Computed values

α-Zn2V2O7 (C2/c) / r2SCAN+D4 / volume 12.9 Å³/atom; vs experiment: Zn2V2O7 (C2/m): volume = 12.71 Å³/atom (diffraction)
InCd2Ni3 (P6/mmm, no. 191) / r2SCAN meta-GGA / volume 16.9 Å³/atom
ZrTa3N6 (P21/m) / r2SCAN meta-GGA / volume 11.0 Å³/atom
WFeSr3O7 (I4mm, no. 107) / r2SCAN+U / volume 13.6 Å³/atom
Dy3Se2 (R-3m, no. 166) / r2SCAN+rVV10 / volume 25.8 Å³/atom
SmLiSe2 (R-3m, no. 166) / r2SCAN meta-GGA / volume 24.2 Å³/atom
Nb5Ti5Ge6 (Amm2, no. 38) / r2SCAN meta-GGA / volume 16.8 Å³/atom
Bi (C2/m) / r2SCAN+rVV10 / volume 33.2 Å³/atom; vs experiment: Bi (R-3m): volume = 34.99 Å³/atom (4 K, diffraction)
SrLaNiRuO6 (Pc) / r2SCAN+U / volume 12.2 Å³/atom
Sc3BO6 (Pnma, no. 62) / r2SCAN+rVV10 / volume 10.8 Å³/atom
TiZn2ON2 (Cmc21, no. 36) / r2SCAN meta-GGA / volume 11.9 Å³/atom
CdNiP2O7 (C2) / r2SCAN+U / volume 11.3 Å³/atom
ZnIr4La2Ge3 (P-4m2, no. 115) / r2SCAN meta-GGA / volume 18.6 Å³/atom
Mn9Cu6O20 (C2/m, no. 12) / r2SCAN+U / volume 10.4 Å³/atom
Ca6BiO8 (Fm-3m) / r2SCAN meta-GGA / volume 14.9 Å³/atom
LiSb4Se7 (P-3m1) / r2SCAN+rVV10 / volume 25.4 Å³/atom
InMoZr2 (Fm-3m, no. 225) / r2SCAN meta-GGA / volume 20.3 Å³/atom
MoTiC2 (P63/mmc, no. 194) / r2SCAN meta-GGA / volume 10.1 Å³/atom
Ba2S3 (P21/c, no. 14) / r2SCAN meta-GGA / volume 30.8 Å³/atom
bismuthinite (Bi2S3) (Pnma, no. 62) / r2SCAN+rVV10 / volume 25.1 Å³/atom; vs experiment: volume = 25.36 Å³/atom (diffraction)
TiSe2 (Fd-3m, no. 227) / r2SCAN+rVV10 / volume 22.1 Å³/atom; vs experiment: TiSe2 (P-3m1): volume = 21.80 Å³/atom (diffraction)
HoMn2PN (Cmcm) / r2SCAN meta-GGA / volume 13.8 Å³/atom
ZrLu2O5 (C2/m, no. 12) / r2SCAN meta-GGA / volume 13.2 Å³/atom
stannite-type HgCu2SiTe4 / HSE06 hybrid DFT / volume 28.2 Å³/atom
In3PS3 (Cmc21) / r2SCAN meta-GGA / volume 27.0 Å³/atom
Ce2SrN3 (P63/mmc, no. 194) / r2SCAN meta-GGA / volume 17.0 Å³/atom
W2PbO8 (P2/c, no. 13) / HSE06 hybrid DFT / volume 13.0 Å³/atom
sodalite-type Al6Cd4O12S / r2SCAN meta-GGA / volume 15.0 Å³/atom
LiBa2AlGe2 (Ibam) / r2SCAN+rVV10 / volume 26.6 Å³/atom
Hf3Te2 (I4/mmm, no. 139) / optB86b-vdW / volume 24.5 Å³/atom
CaPd2O4 (I41/a) / r2SCAN meta-GGA / volume 12.1 Å³/atom
half-Heusler SnRhTa / r2SCAN+rVV10 / volume 19.3 Å³/atom